Calculations on the (101) Mg$_2$Zn surface in I4/mmm (12.4 Å thick film) with GGA-PBE yield a calculated band-gap energy of 0.0 eV.

With GGA-PBE, we obtain for an ultrathin sheet of ordered GaSe$_{0.5}$S$_{0.5}$ a calculated band-gap energy of 2.0 eV.

Calculations on cubic BaSnO3 in Pm-3m with PBE0 yield a calculated band-gap energy of 2.8 eV. Experimentally, it has a band gap of 3.0 eV.

With PBE0, we obtain for SbSBr in Pnma a calculated band-gap energy of 3.0 eV. In experiments on it, the band gap is 2.22 eV.

Calculations on the (110) surface of anatase-type ZrO2 in I41/amd (7.1 Å film) with GLLB-SC yield a calculated band-gap energy of 6.4 eV. Experiment gives ZrO2 (phase not stated) a band gap of 5.8 eV (gate oxide).

With HSE06@PBE, we obtain for the (110) surface of RbAu in Pm-3m (17.8 Å film) a calculated band-gap energy of 1.0 eV.

Calculations on the (10-10) surface of VMoN2 in P-3m1 (9.7 Å film) with PW91 yield a calculated band-gap energy of 0.0 eV.

Calculations on In$_4$Ga$_4$S$_3$Se$_5$ in Pm with DFT-LDA yield a calculated band-gap energy of 0.6 eV.

With GGA-PBEsol, we obtain for NbSeBr in F$\bar{4}$3m a calculated band-gap energy of 0.0 eV.

Calculations on YNbO$_4$ in P2$_1$ with PBE0@PBE yield a calculated band-gap energy of 5.3 eV. Experiment gives YNbO4 (monoclinic fergusonite, C2/c) a band gap of 4.56 eV (powder, 300 K, diffuse reflectance).

With GGA-PBE, we obtain for Sc$_3$S$_2$N in Immm a calculated band-gap energy of 0.0 eV.

With HSE06@PBE, we obtain for the (010) MgZn$_2$O$_3$ surface in Imm2 (4.8 Å thick film) a calculated band-gap energy of 3.6 eV. In experiments on MgZn2O3 (alloy, P63mc), the band gap is 3.99 eV (film, optical transmission).